crystal & space group & method & volume [Å³/atom] & measured \\
\hline
pyrite-type PtSb2 & Pa-3 & DFT (r2SCAN) & 22.9 & volume = 22.28 Å³/atom (diffraction) \\